Calculated properties

DFT-PBEsol gives Ru3IrNi2 (space group P3m1) a formation energy of 0.06 eV/atom.

DFT-HSE06 gives hexagonal zirconium zinc indium nitride Zr₄ZnInN₂ (space group P6̄m2) a formation energy of -1.13 eV/atom.

DFT-HSE06 predicts that tetragonal NiAu₃ intermetallic (space group P4/mmm) has a formation energy of 0.09 eV/atom.

MS-B86bl predicts that orthorhombic Zr₂ZnAl intermetallic (space group Pmmm) has a formation energy of -0.37 eV/atom.

DFT-PBEsol predicts that rhombohedral ZnHg₃SeTe₃ (space group R3m) has a formation energy of -0.21 eV/atom.

DFT-r2SCAN predicts that monoclinic Ac₄N₂O₃ (space group C2/m) has a formation energy of -2.47 eV/atom.

DFT-PBEsol gives Ta2Nb2W4BC3 (space group Cm) a formation energy of -0.38 eV/atom.

BEEF-vdW gives In2GaAlP4 (space group P-4m2) a formation energy of -0.36 eV/atom.

MS-B86bl predicts that Ga4NAs2P (space group R3m) has a formation energy of -0.15 eV/atom.

DFT-HSE06 gives cubic Zn₂Y intermetallic (space group Fd3̄m) (remark: doubtful: it includes the strain energy of another functional's geometry) a formation energy of -0.36 eV/atom. Experimentally, Zn2Y (Imma) has a formation enthalpy of -0.4968 eV/atom (powder, 298 K, zinc vapour pressure by dew point).

TPSS gives tetragonal HfTiAg₂ intermetallic (space group P4mm) a formation energy of -0.08 eV/atom.

DFT-r2SCAN predicts that triclinic potassium tribromide (space group P1̄) has a formation energy of -1.14 eV/atom.

DFT-HSE06 predicts that Ca2RuN2 (space group I4/mmm) (remark: doubtful: it includes the strain energy of another functional's geometry) has a formation energy of -0.62 eV/atom.

DFT-PBEsol predicts that VTa2NbC4 (space group P4/mmm) has a formation energy of -0.60 eV/atom.

DFT-r2SCAN predicts that trigonal titanium tantalum niobium nitride Ti₂TaNbN₄ (space group P3m1) has a formation energy of -1.23 eV/atom.

DFT (LDA) predicts that alpha-NaFeO2-type HfSrN₂ (space group R3̄m) (remark: doubtful: it includes the strain energy of another functional's geometry) has a formation energy of -1.71 eV/atom.

SCAN+rVV10 gives monoclinic barium bismuth niobium oxide Ba₂BiNbO₆ (space group C2/m) a formation energy of -2.78 eV/atom.

DFT (LDA) gives orthorhombic Si₃C (space group Imm2) (remark: doubtful: it includes the strain energy of another functional's geometry) a formation energy of 0.44 eV/atom.

HSE06+D3(BJ) gives monoclinic La₂IBr₅ (space group Cm) a formation energy of -2.41 eV/atom.

SCAN predicts that monoclinic AlGaB₂As₃P (space group Pm) (remark: doubtful: it includes the strain energy of another functional's geometry) has a formation energy of -0.13 eV/atom.

PET-MAD-S 1.6 (machine-learned potential) predicts that TiNb2Al9 (space group Fmmm) has a formation energy of -0.46 eV/atom.

PET-OMAD-S (machine-learned potential) predicts that monoclinic indium aluminum phosphide InAl₂P₃ (space group Cc) has a formation energy of -0.44 eV/atom.

DFT-PBEsol predicts that rhombohedral cadmium(II) telluride (space group R3m) has a formation energy of -0.38 eV/atom. Measurements on CdTe (F-43m) find a formation enthalpy of -24.1 kcal/mol, or -0.523 eV/atom.

r2SCAN+D3(BJ)-ATM gives Zn3TaVO8 (space group Cmc21) a formation energy of -2.24 eV/atom.

DFT-PBEsol gives CaEu2Zn2Ga (space group I4mm) a formation energy of -0.34 eV/atom.

SevenNet-0 (machine-learned potential) predicts that rhombohedral ScCa₂IO₆ (space group R3) has a formation energy of -2.24 eV/atom.

DFT-HSE06 predicts that ReNbB2 (space group Amm2) has a formation energy of -0.57 eV/atom.

DFT-PBEsol predicts that monoclinic BiIn₄Sb₃S₁₂ (space group Pm) has a formation energy of -0.47 eV/atom.

RPA@r2SCAN gives tetragonal HfTiNbPd intermetallic (space group P4mm) a formation energy of -0.33 eV/atom.

MACE-MPA-0 (machine-learned potential) gives MgPbSn4Se3S3 (space group P2/m) a formation energy of -0.56 eV/atom.

DFT-r2SCAN gives Sr2Sc (space group R-3m) a formation energy of 0.36 eV/atom.

DFT-HSE06 gives orthorhombic TiAgCuFr₂Se₄ (space group C222) a formation energy of -1.08 eV/atom.